Calculated properties

monoclinic CoAsS [P2_1/c] | DFT (PBEsol) | volume 14 Å³/atom; vs measured: CoAsS (Pca21): volume 14.49 Å³/atom (diffraction)
tetragonal ordered Hg0.4Zn0.6Te [I-4m2], +1.5% biaxial strain in the (001) plane | DFT (r2SCAN) | volume 32 Å³/atom
CrRuP [Pnma], at 7.5 GPa | DFT (PBEsol) | volume 12 Å³/atom
monoclinic ordered Hf0.25Zr0.75Si2 [Pm] | DFT (r2SCAN) | volume 17 Å³/atom
PuS [P63/mmc], started as NiAs type | SevenNet-0 (machine-learned potential) (remark: doubtful: it relaxed to a cell whose proportions differ from the given one's by over 8%) | volume 22 Å³/atom; vs measured: PuS (Fm-3m): volume 21.21 Å³/atom (diffraction)
SrH4O2Br2 [C2/m] | SG4 | volume 21 Å³/atom
triclinic In2GaBNP3 [P1], -1% biaxial strain in the (010) plane | SevenNet-0+D3(BJ) (machine-learned potential) | volume 17 Å³/atom
Hf2TiPd4Bi4 [Pm] | DFT (r2SCAN) | volume 22 Å³/atom
W4BC [P2/c], +1.5% biaxial strain in the (100) plane | DFT (r2SCAN) | volume 13 Å³/atom
hexagonal Zr6NiSn2 [P-62m] | SevenNet-l3i5 (machine-learned potential) | volume 22 Å³/atom
orthorhombic AgC4N3 [Ima2] | rev-vdW-DF2 | volume 15 Å³/atom
dry ice (CO2), at 2 GPa | rVV10 | volume 12 Å³/atom; vs measured: CO2 (Pa-3) at ambient pressure: volume 14.82 Å³/atom (150 K, diffraction)
orthorhombic BaZnMnO4 [Fmm2] | DFT (r2SCAN) | volume 14 Å³/atom
Ba5Bi2OS [P4/mmm] | SevenNet-0+D3(BJ) (machine-learned potential) | volume 37 Å³/atom
ThRhAs [P-42m] | DFT (r2SCAN) | volume 23 Å³/atom
rhombohedral GdNiMg4Ge2 [R-3m] | DFT (PBEsol) | volume 21 Å³/atom
Sr2Fe2BiPN [Cm] | DFT (PBEsol) | volume 19 Å³/atom
PdIr3GeSi3 [R3] | DFT (r2SCAN) | volume 14 Å³/atom
TaCr4Al3 [P4/mmm] | DFT (r2SCAN) | volume 14 Å³/atom
triclinic C4H24F12N12Zr2 [P-1] | DFT (r2SCAN) (remark: doubtful: the cell may not be fully relaxed) | volume 10 Å³/atom
orthorhombic WPd2Cu [Fmmm] | DFT (PBEsol) (remark: doubtful: it relaxed to a cell whose proportions differ from the given one's by over 8%) | volume 14 Å³/atom
rhombohedral Pd3NiSn2Sb6 [R-3], +1.5% biaxial strain in the (10-10) plane | DFT (r2SCAN) | volume 23 Å³/atom
cubic PbO [Fm-3m] | DFT (PBEsol) | volume 17 Å³/atom; vs measured: PbO (P4/nmm): volume 19.83 Å³/atom (295 K, diffraction)
FePdMg2N [P4/mmm] | DFT (PBEsol) | volume 13 Å³/atom
tetragonal WNi8 [I4/mmm], -1.2% uniaxial strain along [100] | DFT (PBEsol) | volume 11 Å³/atom
orthorhombic LaMnGe [Pmmn], spins up-up-down-down | DFT (PBEsol) | volume 21 Å³/atom
tetragonal Ti2Cu2WRu3 [P4mm] | DFT (r2SCAN) | volume 14 Å³/atom
monoclinic ordered PtTe0.75Se1.25 [Pm] | DFT (r2SCAN) | volume 23 Å³/atom
hexagonal Cr3GaC2 [P6_3/mmc], -0.5% uniaxial strain along [11-20] | DFT (PBEsol) | volume 10 Å³/atom
monoclinic Na3SiTe3 [C2/m] | hybrid DFT (HSE06) | volume 31 Å³/atom; vs measured: Na3SiTe3 (P21/c): volume 30.87 Å³/atom (diffraction)
monoclinic C10H22Cl4Se2Sn [C2/c], at 1 GPa | rVV10 | volume 11 Å³/atom; vs measured: C10H22Cl4Se2Sn (C2/c) at ambient pressure: volume 11.67 Å³/atom (120 K, diffraction)
rhombohedral CdHg3Zn3Se7 [R3m] | DFT (r2SCAN) | volume 26 Å³/atom